PET-OMat-S (machine-learned potential) predicts that CrPt2 (space group Immm) (remark: not the ground state) has a mean atomic volume of 14.5 Å^3/atom.
r2SCAN predicts that Ta₄AlW₅ (space group P4/mmm, tetragonal) (biaxially strained by -1% in the (001) plane) (remark: without LO-TO splitting) has a top zone-centre optical mode of 357 1/cm.
HSE06 gives TaW₃Ag₂ (space group Cmmm, orthorhombic) a density of states N(E) averaged over approximately E_F ± 0.2 eV of 0.502 states/eV per atom.
vdW-DF3-opt1 predicts that HfZrRu2Sb2 (space group P-4m2) has a density of states N(E) averaged over approximately E_F ± 0.2 eV of 1.314 states/eV per atom.
HISS gives MnFeB₂ (space group Amm2, orthorhombic) (biaxially strained by +1.5% in the (001) plane) a net spin moment of 1.38 Bohr magnetons per atom. When unstrained MnFeB2 (alloy, Pnma) is measured, the saturation moment per atom is 0.6816 μB (magnetometry).
HSE06 gives InGaAl₂P₃Sb (space group Cm, monoclinic) a highest zone-center phonon frequency of the computed cell of 434.5 1/cm and a ΔH_mix relative to In₂Al₂P₃Sb (Cm) and Ga₂Al₂P₃Sb (Cm) of -5.771 meV per atom.
optPBE-vdW gives Mg₃IrNi₂In₃ (space group P-62m, hexagonal) an E_form of -0.19 eV atom⁻¹.
r2SCAN predicts that PbGe₂ (space group P-3m1, trigonal) (in the unit cell of SnGe₂) has a calculated energy gap of 0.00 eV.